compound & symmetry & system & experimental value & theory & remark & result \\
\hline
InSbSTe2 & - & sheet, on the lattice of BiSbSTe2 & - & HSE03 & doubtful & conduction band minimum below the vacuum level 5.11 eV \\
Sn$_{2}$Ge$_{2}$SeTe$_{3}$ & Cm & uniaxial [001] strain of +1.5%, laterally clamped & - & HSE06@PBE & - & calculated minimum direct band gap 0.745 eV \\
SnGe & C2/m & +0.75% biaxial strain in the (001) plane & - & DFT (PBEsol) & - & lowest optical phonon frequency at Γ (imaginary shown as negative) 44.31 cm^-1 \\
BiSbSeTe2 & - & sheet, +3% biaxial strain in its plane & - & r²SCAN+D3(BJ) & doubtful & E$_{vac}$ − E$_{VBM}$ 5.61 eV \\
Pt$_{2}$Pd$_{2}$GeSi$_{3}$ & Pm & - & - & DFT (PBE) & - & calculated band gap E$_{g}$ 0.00 eV \\
H2FeO2 & - & sheet, -1% biaxial strain in its plane & - & DFT (PBEsol) & - & largest on-site spin moment 3.603 μ_B; E(ε) − E(0) 1.021 meV per atom; mean in-plane 2D stress (positive = tensile) -0.671 N/m \\
Si$_{5}$CGe$_{4}$ & R3m & uniaxial strain ∥ [0001]: -1% & - & DFT (PBEsol) & - & volume 18.9 Å3/atom \\
ZrRuNiSi$_{2}$ & I-4m2 & - & - & MACE-MPA-0 (machine-learned potential) & - & lowest optical phonon frequency at Γ (imaginary shown as negative) 122.5 cm^-1 \\
Mg$_{3}$Zn$_{4}$O$_{7}$ & R3m & R3m ordering, 43% unlike pairs & - & DFT (PBE) & - & volume 12.3 Å3/atom \\
HfMo$_{3}$N$_{4}$ & P-3m1 & -3% equibiaxial strain in (0001) & - & SevenNet-0 (machine-learned potential) & - & E(ε) − E(0) 32.05 meV per atom; average in-plane stress (σ$_{xx}$ + σ$_{yy}$)/2 (tensile > 0) -17.61 GPa \\
VFe$_{2}$Sn & I4/mmm & +0.5% equibiaxial strain in (100) & - & DFT (PBE) & - & total magnetic moment per atom 0.00 μB per atom \\
wurtzite aluminum phosphide & - & +1% equibiaxial strain in (0001) & - & DFT (PBEsol) & - & relative change in the (0001) interplanar spacing -0.521 % \\
Li$_{2}$SnN$_{2}$ & P-3m1 & uniaxial [0001] strain of +1.5%, laterally clamped & - & GW (G₀W₀@LDA) & - & calculated band gap E$_{g}$ 2.99 eV \\
nickel & Fd-3m & - & Ni (Fm-3m): volume = 10.94 Å³/atom (diffraction) & PET-OMat-S (machine-learned potential) & - & volume 11.3 Å3/atom \\
In$_{5}$Bi$_{3}$ & R3m & constrained to the Bi$_{3}$Sb$_{5}$ lattice & - & LAK & - & electronic density of states near the Fermi level (within about 0.2 eV) 0.476 states/eV per atom \\
CdMg2ZnS3Se & Cm & - & - & PBEsol+D3(BJ) & - & m$_{h}$* (harmonic average over directions) 0.485 m0 \\
BiSb$_{3}$Zr$_{4}$O$_{14}$ & R-3m & - & - & DFT (PBE) & - & volume 13.9 Å3/atom \\
B$_{3}$AlP$_{2}$As$_{2}$ & Cm & - & - & vdW-DF-C09 & - & heat of formation -0.12 eV/atom \\
In$_{2}$Pb & Fm-3m & constrained to the Mg$_{2}$Pb lattice & - & SCAN & doubtful & electronic density of states near the Fermi level (within about 0.2 eV) 0.196 states/eV per atom \\
TiWO5 & I4mm & at 6 GPa & - & DFT-LDA & - & volume 16.3 Å3/atom \\
indium monosulfide & Pnnm & +3.6% equibiaxial strain in (100) & unstrained InS (orthorhombic, Pnnm): electron mass = 0.4 m_e & DFT (PBE) & - & electron effective mass 0.41 m0 \\
tetragonal CsO2 & I4/mmm & -3.6% biaxial strain in the (001) plane & - & DFT-LDA & - & electronic density of states near the Fermi level (within about 0.2 eV) 2.010 states/eV per atom; Fermi velocity averaged over the Fermi surface 1.138 10⁵ m/s; E(ε) − E(0) 16.18 meV per atom; average in-plane stress (σ$_{xx}$ + σ$_{yy}$)/2 (tensile > 0) -3.801 GPa \\
PtCoSi & P3m1 & - & - & DFT (PBE) & - & electronic density of states near the Fermi level (within about 0.2 eV) 0.629 states/eV per atom; spin polarisation of the electronic states near the Fermi level -39.29 %; largest on-site spin moment 0.756 μ_B \\
platinum & - & - & bulk modulus = 278.3 GPa (298 K, isothermal) & DFT (PBEsol) & - & bulk modulus K 290 GPa \\
Al$_{4}$PAs$_{2}$Sb & Pm & -2.25% equibiaxial strain in (010) & - & GFN1-xTB (tight binding) & - & volume 21.8 Å3/atom \\
ScAg2 & I4/mmm & - & - & DFT (PBE) & - & volume 19.0 Å3/atom \\
HgZnSTe & Pmm2 & +0.8% equibiaxial strain in (001) & - & DFT (PBE) & - & E(ε) − E(0) 0.529 meV per atom; average in-plane stress (σ$_{xx}$ + σ$_{yy}$)/2 (tensile > 0) 0.411 GPa \\
TiCo$_{6}$Si$_{6}$ & P6/mmm & - & - & SevenNet-l3i5 (machine-learned potential) & - & G$_{Hill}$ 88.44 GPa; Young's modulus (Voigt–Reuss–Hill average) 233.0 GPa; elastic tensor component C$_{11}$ 289.0 GPa; elastic tensor component C$_{12}$ 130.2 GPa; elastic tensor component C$_{13}$ 160.0 GPa; elastic tensor component C$_{33}$ 510.8 GPa \\
copper tungsten sulfide & - & 2D slab & - & r2SCAN meta-GGA & - & unit-cell edge length a 5.421 Å; mean NN distance 2.255 Å; thickness t measured between outermost atomic centres 2.577 Å; minimum first-shell distance around W 2.233 Å; longest W bond length in the first coordination shell 2.233 Å \\
TiNb$_{3}$Ru$_{4}$ & Cmmm & uniaxial strain ∥ [100]: -2% & - & DFT (PBE) & - & electronic density of states near the Fermi level (within about 0.2 eV) 1.045 states/eV per atom; E(ε) − E(0) 3.402 meV per atom; uniaxial stress (tension positive) -3.119 GPa \\
Cr4AlC3 & P63/mmc & - & - & DFT (PBE) & - & heat of formation -0.03 eV/atom \\
PdH & Fm-3m & +0.8% biaxial strain in the (001) plane & unstrained PdH (Fm-3m): band gap = 0 eV (a metal, no gap) & WC & - & calculated band gap E$_{g}$ 0.00 eV \\